At the GGA-PBEsol level, La2NbVO8 (I-4m2) shows an enthalpy of formation of -3.15 eV atom⁻¹.
At the PET-OMat-S (machine-learned potential) level, stannite-type Cu2ZnSiTe4 shows an enthalpy of formation of -0.18 eV atom⁻¹.
According to vdW-DF3-opt1, MgZn3S2Te2 (R3m, rhombohedral) has an enthalpy of formation of -0.66 eV atom⁻¹.
At the GGA-PBEsol level, Cs2NaInI4 (P2/m, monoclinic) shows an enthalpy of formation of -1.32 eV atom⁻¹.
According to GGA-PBEsol, Mg2HfZrCu4 (P4/mmm) has an enthalpy of formation of -0.16 eV atom⁻¹.
According to r²SCAN, BaP4 (P2_1/c, monoclinic) has an enthalpy of formation of -0.55 eV atom⁻¹.
At the GGA-PBEsol level, ordered Zn0.2Cd0.8Se (R3m, rhombohedral) shows an enthalpy of formation of -0.57 eV atom⁻¹.
According to HSE, LaScCu2O2Te2 (P4mm, tetragonal) has an enthalpy of formation of -1.92 eV atom⁻¹.
At the WC level, Ta5Rh (P4/mmm, tetragonal) shows an enthalpy of formation of -0.19 eV atom⁻¹.
According to MACE-MPA-0 (machine-learned potential), GaScIn2N4 (Cmmm, orthorhombic) has an enthalpy of formation of -0.30 eV atom⁻¹.
According to DFT-LDA, ordered ScSb0.2P0.8 (Immm, orthorhombic) (remark: doubtful: it includes the strain energy of another functional's geometry) has an enthalpy of formation of -1.45 eV atom⁻¹.
At the vdW-DF3-opt2 level, Al4C2SSe (I-4) shows an enthalpy of formation of -0.59 eV atom⁻¹.
At the r²SCAN level, β-nickel monoaluminide shows an enthalpy of formation of -0.70 eV atom⁻¹. In the lab, NiAl (Pm-3m) shows a formation enthalpy of -120 kJ/mol, or -0.623 eV per atom (give or take 0.041, by oxide melt solution calorimetry).
At the mBEEF level, RbScPH (P63mc) shows an enthalpy of formation of -0.79 eV atom⁻¹.
At the HSE level, ordered Ta0.5Nb0.5Mo (Fm-3m, cubic) (remark: doubtful: it includes the strain energy of another functional's geometry) shows an enthalpy of formation of -0.17 eV atom⁻¹.
At the DFT-LDA level, Ca3PdAg2 (P4/mmm, tetragonal) shows an enthalpy of formation of -0.44 eV atom⁻¹.
According to TM, Hf2TiZrN4 (P2/m) has an enthalpy of formation of -1.85 eV atom⁻¹.
At the HSE level, MgCdSn2P4 (I-4) (remark: doubtful: it includes the strain energy of another functional's geometry) shows an enthalpy of formation of -0.27 eV atom⁻¹.
At the mBEEF level, NiAs-type vanadium(II) sulfide shows an enthalpy of formation of -0.85 eV atom⁻¹. In the lab, it shows a formation enthalpy of -0.974 eV/atom (B8, 298 K).
At the MS2 level, SrAgSeCl (P4/nmm) (remark: doubtful: it includes the strain energy of another functional's geometry) shows an enthalpy of formation of -1.48 eV atom⁻¹.
According to DFT-LDA, Li2CS3 (P21/m) (remark: doubtful: it includes the strain energy of another functional's geometry) has an enthalpy of formation of -0.53 eV atom⁻¹.
According to BEEF-vdW, Al5Sb3As2 (Cm) has an enthalpy of formation of -0.26 eV atom⁻¹.
According to SG4, Ca2Zn2SiGa (P-6m2, hexagonal) has an enthalpy of formation of -0.40 eV atom⁻¹.
At the rVV10 level, Co5SbTe2 (I4/mmm, tetragonal) shows an enthalpy of formation of 0.05 eV atom⁻¹.
According to r²SCAN, NaK3ZrSe4 (P-43m, cubic) has an enthalpy of formation of -1.25 eV atom⁻¹.
At the rVV10 level, ZrSSe (C2/m, monoclinic) shows an enthalpy of formation of -1.49 eV atom⁻¹.
According to vdW-DF-cx, Pb2Cd2SSe3 (Pm) (remark: doubtful: it includes the strain energy of another functional's geometry) has an enthalpy of formation of -0.53 eV atom⁻¹.
At the PET-MAD-S 1.6 (machine-learned potential) level, Ta2NbSi2C5 (P3m1) shows an enthalpy of formation of -0.12 eV atom⁻¹.
At the PET-MAD-S 1.6 (machine-learned potential) level, TaTiSi2 (Pmn2_1, orthorhombic) shows an enthalpy of formation of -0.66 eV atom⁻¹.
According to HSE, Sc4MgAg (P4/mmm, tetragonal) (remark: doubtful: it includes the strain energy of another functional's geometry) has an enthalpy of formation of -0.07 eV atom⁻¹.
At the r²SCAN+D3(BJ)-ATM level, hafnium germanate (HfGeO4) (I4_1/amd, tetragonal) shows an enthalpy of formation of -2.84 eV atom⁻¹.
According to r²SCAN, Cd2TlPN4 (Pmn2_1, orthorhombic) has an enthalpy of formation of 0.04 eV atom⁻¹.